First-principles data

[SevenNet-0 (machine-learned potential)] CrFe2Ni5 in I4/mmm: mean atomic volume = 11.1 Å³ per atom
[DFT-PBEsol] monoclinic Mn2Fe2PdNi3 in C2/m, no. 12: mean atomic volume = 11.5 Å³ per atom
[PET-OMAD-S (machine-learned potential)] Pd5Cu in Cmmm: mean atomic volume = 14.1 Å³ per atom
[PET-OMat-S (machine-learned potential)] CaPdGa in P21/c, +1% biaxial strain in the (100) plane: mean atomic volume = 21.5 Å³ per atom
[DFT-PBEsol] tetragonal Rb2CaBr4 in I4/mmm, no. 139: mean atomic volume = 38.1 Å³ per atom
[hybrid DFT (HSE06)] In2S3 in Cm: mean atomic volume = 29.9 Å³ per atom [lab value: In2S3 (R-3c): volume 21.83 Å³/atom (diffraction)]
[r2SCAN+rVV10] monoclinic C8H18N4O6 in P2_1/c, no. 14, at 2 GPa: mean atomic volume = 7.3 Å³ per atom [lab value: C8H18N4O6 (P21/c) at ambient pressure: volume 8.67 Å³/atom (100 K, diffraction)]
[DFT-PBEsol] CoNi7B4 in Amm2, -1% uniaxial strain along [001]: mean atomic volume = 8.4 Å³ per atom
[DFT-PBEsol] orthorhombic TiTa2NiSi4 in Pmm2, no. 25, at 3 GPa: mean atomic volume = 14.0 Å³ per atom
[MACE-MPA-0 (machine-learned potential)] trigonal Si3GeSn2 in P3m1, no. 156: mean atomic volume = 25.5 Å³ per atom
[DFT (LDA)] CaYSe2 in R-3m: mean atomic volume = 23.2 Å³ per atom
[SevenNet-0 (machine-learned potential)] tetragonal ErTi2Ga4 in I4/mmm, no. 139, +0.5% biaxial strain in the (001) plane: mean atomic volume = 17.7 Å³ per atom [lab value: unstrained ErTi2Ga4 (I4/mmm): volume 17.57 Å³/atom (diffraction)]